Computed values

ordered Zr0.5Hf0.5C (P4/mmm, tetragonal), on the lattice of ZrTiC2 by PET-OMAD-S (machine-learned potential) => K0 312 GPa
rock-salt CdS (Fm-3m) by DFT (PBE) => K0 73 GPa; vs measured: CdS (P63mc): bulk modulus = 62 GPa
Hf2Ta3NbC6 (Pm) by MACE-MPA-0 (machine-learned potential) => K0 342 GPa
HfMoN2 (C2/m, monoclinic) by PET-OMAD-S (machine-learned potential) => K0 281 GPa
TaSiC2 (P3m1, trigonal) by PET-MAD-S 1.6 (machine-learned potential) => K0 213 GPa
ordered HgS0.25Se0.75 (Pm, monoclinic) by DFT (PBE) => K0 44 GPa
face-centered cubic Ru by DFT (PBEsol) => K0 342 GPa; vs measured: Ru (P63/mmc): bulk modulus = 320.8 GPa (298 K, isothermal)
CrFe3Si4 (R3) by PET-OMat-S (machine-learned potential) => K0 193 GPa
alpha-Fe by optB88-vdW => K0 204 GPa; vs measured: bulk modulus = 168 GPa (α, 300 K)
GeZr2O6 (P-3m1, trigonal) by MACE-MPA-0 (machine-learned potential) => K0 218 GPa
Hf4Mo2CN5 (P-3m1, trigonal) by PET-OMAD-S (machine-learned potential) => K0 272 GPa
Ga4SnO8 (C2/m, monoclinic) by GFN1-xTB (tight binding) => K0 108 GPa
SnGeO4 (Cmmm) by DFT (PBE) => K0 171 GPa
ordered In0.5Ga0.5S0.5Se0.5 (P-6m2, hexagonal) by MACE-MPA-0+D3(BJ) (machine-learned potential) => K0 28 GPa
CaGe2 (P-3m1, trigonal) by MACE-MPA-0 (machine-learned potential) => K0 52 GPa
YGaN2 (P3m1) by DFT-LDA => K0 137 GPa
ordered WTaGe1.5Si2.5 (Pm, monoclinic) by PET-MAD-S 1.6 (machine-learned potential) => K0 168 GPa
ordered Ga0.5Al0.5P (P3m1, trigonal) by GFN1-xTB (tight binding) => K0 69 GPa
CrFeCoNi (Pmm2, orthorhombic) by MACE-MPA-0 (machine-learned potential) => K0 172 GPa; vs measured: CrFeCoNi (fcc, Fm-3m): bulk modulus = 206 GPa (third-order Birch-Murnaghan fit, high-pressure XRD)
Cu3Au-type Ag3Au by PET-OMat-S (machine-learned potential) => K0 97 GPa
RhAl (Pm-3m, cubic), on the lattice of NiAl by DFT-LDA => K0 375 GPa
CuCdS2 (P-4m2) by DFT-LDA => K0 89 GPa
Cd3PbS2Se2 (Pm, monoclinic) by PET-OMat-S (machine-learned potential) => K0 42 GPa
rhombohedral BaTiO3 by MACE-MPA-0 (machine-learned potential) => K0 103 GPa; vs measured: bulk modulus = 124 GPa (rhombohedral perovskite, 175 K, high-pressure neutron powder diffraction)
Ca3ZnO4 (Pm-3m) by MACE-MPA-0 (machine-learned potential) => K0 111 GPa
ordered InP0.25As0.25Sb0.5 (Ama2, orthorhombic) by SevenNet-0 (machine-learned potential) => K0 40 GPa
B2 MnNi, on the lattice of MnZn by DFT (PBEsol) => K0 119 GPa
Li2AgAu (Fm-3m, cubic) by PET-OMat-S (machine-learned potential) => K0 48 GPa
hexagonal GaP by DFT (PBEsol) => K0 85 GPa; vs measured: GaP (F-43m): bulk modulus = 88.7 GPa
Mg2CaCl6 (C2/m) by PET-OMAD-S+D3(BJ) (machine-learned potential) => K0 24 GPa
ordered Hg0.2Zn0.8Te (I-4, tetragonal) by PET-OMat-S (machine-learned potential) => K0 41 GPa
InAs (P6_3/mmc, hexagonal) by DFT (PBE) => K0 59 GPa; vs measured: InAs (zincblende, F-43m): bulk modulus = 60 GPa